First-principles data

Compound & Symmetry & System & measured & Theory & Remark & Result \\
\hline
anatase TiO2 & I41/amd & - & TiO2 (P42/mnm): longitudinal speed of sound = 9.26 km/s (Voigt-Reuss-Hill average of measured elastic constants); TiO2 (phase not stated): Debye temperature = 778 K (calorimetric); TiO2 (rutile, P42/mnm): Poisson's ratio = 0.278, transverse speed of sound = 5.15 km/s (polycrystal) & LDA & - & elastic constant C44 35.10 GPa; Poisson's ratio (Hill average) 0.380; longitudinal speed of sound in a polycrystal 8.055 km/s; transverse speed of sound in a polycrystal 3.543 km/s; elastic Debye temperature 534.8 K \\
Ti2AlN & P63/mmc & neutral Al interstitial, 32-atom cell & - & PBE & - & density of states within about 0.4 eV of the Fermi level 0.434 states/eV per atom \\
Ta2Te3S & - & sheet & - & HSE06 & - & calculated band gap 0.00 eV \\
TiSi & Cmmm, No. 65 & (100) surface, 7.2 Å film & - & MACE-MPA-0 (machine-learned potential) & - & surface energy 1.78 J/m² \\
Mg$_4$SeTe$_3$ & P$\bar{4}$m2, No. 115 & Cl$_{Se}$, 1 in 4 & - & PBEsol & - & substitution energy 0.99 eV \\
FeB-type HfSi & Pnma & (001) surface, 7.8 Å film & - & PBEsol & - & surface energy 2.58 J/m² \\
Sn2S3Se & Cm & sheet, 2 layers & - & rev-vdW-DF2 & - & calculated smallest direct gap 0.977 eV \\
Ni & Fm-3m & (111) surface, 12.2 Å film & Ni (Fm-3m): mean surface energy = 1.81 J/m² (solid at melting point) & LDA & doubtful: it includes the strain energy of another functional's geometry & surface energy 2.48 J/m² \\
delta-Al3Ni2 & P-3m1 & (10-10) surface, 7.0 Å film & - & PBE & - & surface energy 2.13 J/m² \\
zinc blende CuCl & F$\bar{4}$3m, No. 216 & (110) surface, 5.8 Å film & - & LDA & doubtful: the cells may differ in a second way, such as a distortion that only some of them made, so their differences needn't come from the stated change & ionization potential 5.67 eV \\
Sr$_2$HfTiO$_6$ & I4/m, No. 87 & Bi$_{Hf}$, 1 in 4 & - & HSE06 & doubtful & net spin moment of the cell 0.500 μB; largest spin moment on one atom 0.072 μB \\
Cd$_2$ZnS$_3$ & P3m1, No. 156 & Mg$_{Cd}$ (site 1 of 2), 1 in 8 & - & HSE06@PBE & - & calculated widest gap near the Fermi level 2.269 eV; calculated gap between filled and empty levels 2.269 eV \\
ZrTiO$_4$ & P2$_1$, No. 4 & (001) surface, 5.1 Å film & - & PBE & - & electron affinity 1.88 eV \\
CsCl-type SrCd & - & - & a = 4.003 Å (cubic) & PBEsol & - & lattice constant a 3.978 Å \\
trigonal Te & P3221 & (0001) surface, 7.9 Å film & Te (P3121): work function = 4.7 eV (contact potential) & PBE & - & work function 4.91 eV \\
Al4GeO8 & C2/m & (001) surface, 22.8 Å film & - & SevenNet-l3i5 (machine-learned potential) & - & surface energy 1.37 J/m² \\